{"formula": "TaPtSe4", "sg": "P2/m", "xc": "rVV10", "DOS within ~0.2 eV of E_F [states/eV per atom]": 0.581}
{"formula": "TiWO5", "sg": "Pmn21", "xc": "DFT (PBEsol)", "D_calc [g/cm3]": 5.644, "average nearest-neighbor distance [Å]": 1.814, "lattice parameter a [Å]": 3.792, "length of lattice vector b [Å]": 3.852, "c-axis length [Å]": 12.56, "⟨d⟩ from the Ti site to its 5 NNs [Å]": 1.955}
{"formula": "NbTi3Si2Ge2", "sg": "Pm", "case": "+3% biaxial strain in the (001) plane", "xc": "PET-MAD-S 1.6 (machine-learned potential)", "volume per atom [Å³/atom]": 16.3}
{"formula": "ordered CdGe0.5Si0.5N2", "sg": "Pc, No. 7", "xc": "DFT (PBE)", "volume per atom [Å³/atom]": 12.9}
{"formula": "Mg3VN3", "sg": "Cmcm, No. 63", "xc": "PET-OMAD-S (machine-learned potential)", "G_Hill [GPa]": 68.48, "E_Hill [GPa]": 171.4, "polycrystalline Poisson's ratio ν (Hill average)": 0.251, "aggregate compressional wave velocity V_P [km/s]": 7.846, "S-wave velocity of the polycrystalline material [km/s]": 4.523, "Θ_D (elastic) [K]": 657.6}
{"formula": "ZrMoCS", "sg": "P-6m2, No. 187", "case": "-0.5% isotropic strain within the (0001) plane", "xc": "DFT (PBEsol)", "volume per atom [Å³/atom]": 13.8}
{"formula": "B2 AlPd", "sg": "Pm-3m, No. 221", "case": "-0.8% [110] uniaxial strain", "xc": "MEAM (force field)", "lowest zone-center optical phonon frequency (negative if imaginary) [cm⁻¹]": 253.0}
{"formula": "KLaZrNbO6", "sg": "F-43m, No. 216", "xc": "vdW-DF-C09", "calculated band-gap energy [eV]": 0.00}
{"formula": "rocksalt InSb", "measured": "InSb (F-43m): volume = 34.12 Å³/atom (diffraction)", "xc": "DFT (r2SCAN)", "volume per atom [Å³/atom]": 28.2}
{"formula": "Ta3Mo3N4", "sg": "P4mm, No. 99", "case": "strained +4.5% in shear between [001] and [110]", "xc": "DFT (PBEsol)", "DOS within ~0.2 eV of E_F [states/eV per atom]": 0.317, "strain energy per atom [meV/atom]": 10.31, "shear component of the stress tensor [GPa]": 6.450}
{"formula": "perovskite-type Mn4C", "case": "-3% isotropic strain within the (111) plane", "xc": "DFT (PBEsol)", "remark": "doubtful", "net magnetic moment μ [μB per atom]": 0.03}
{"formula": "ordered Sn0.5Ge0.5S0.25Se0.75", "sg": "Pm, No. 6", "case": "1.5 GPa", "xc": "r2SCAN+rVV10", "volume per atom [Å³/atom]": 23.8}
{"formula": "MnCu3N", "sg": "P4/mmm, No. 123", "xc": "SevenNet-l3i5 (machine-learned potential)", "remark": "not the ground state; without LO-TO splitting", "highest-frequency Γ mode without LO–TO splitting [cm⁻¹]": 726}
{"formula": "Rb2AgSbCl6", "sg": "Fm-3m", "case": "-2.4% biaxial strain in the (111) plane", "xc": "DFT (PBEsol)", "m_e* [m_0]": 0.35}
{"formula": "LiMgBi", "sg": "P4/nmm, No. 129", "xc": "DFT (PBEsol)", "volume per atom [Å³/atom]": 22.7}
{"formula": "CdO", "sg": "P3221, No. 154", "case": "lattice parameters set to HgO values", "xc": "vdW-DF-C09", "remark": "doubtful", "DOS within ~0.4 eV of E_F [states/eV per atom]": 0.060}